Within PET-OMat-S+D3(BJ) (machine-learned potential), AlB3N4 [Imm2] (at 1.5 GPa) is found to have an atomic volume of 10.1 Å3/atom. Ag3Cu3Al2 [R-3m] (-1.2% biaxial strain in the (0001) plane) was studied in MACE-MPA-0 (machine-learned potential), where its atomic volume equals 14.6 Å3/atom. Pt1 S4 Sn1 [C2/m, #12] ((001) plane strained biaxially by -1.5%) was studied in optB88-vdW, where its atomic volume equals 21.4 Å3/atom. Within PET-OMat-S+D3(BJ) (machine-learned potential), anatase HfO2 is found to have an atomic volume of 14.0 Å3/atom. In the lab, HfO2 (P21/c) shows a volume of 11.53 Å³/atom (diffraction). Within PET-OMat-S+D3(BJ) (machine-learned potential), WMoS3Se [Cm] (-3% biaxial strain in the (100) plane) is found to have an atomic volume of 17.3 Å3/atom. ordered Cd0.75Zn0.25Te [P-43m, #215] was studied in DFT (PBE), where its atomic volume equals 34.6 Å3/atom. Within PW91, Al2 Be1 C1 Si1 [P3m1, #156] (under 3 GPa) is found to have an atomic volume of 14.4 Å3/atom. Within DFT (PBEsol), C3 Ti4 [R3m, #160] (-1% [0001] uniaxial strain) is found to have an atomic volume of 11.2 Å3/atom. ordered In0.25Ga0.25Al0.5P [Pm, #6] (Pm-ordered, unlike-pair fraction 46%) was studied in PET-OMat-S (machine-learned potential), where its atomic volume equals 22.1 Å3/atom. Within PET-OMat-S (machine-learned potential), Al5 Ti2 W1 [Pmm2, #25] ((001) plane strained biaxially by +2%) is found to have an atomic volume of 16.0 Å3/atom. Hf3 O8 Sn1 [P-4m2, #115] was studied in DFT (PBE), where its atomic volume equals 11.4 Å3/atom. Bi2 Mg2 Sr1 [P-3m1, #164] was studied in r2SCAN meta-GGA, where its atomic volume equals 32.2 Å3/atom.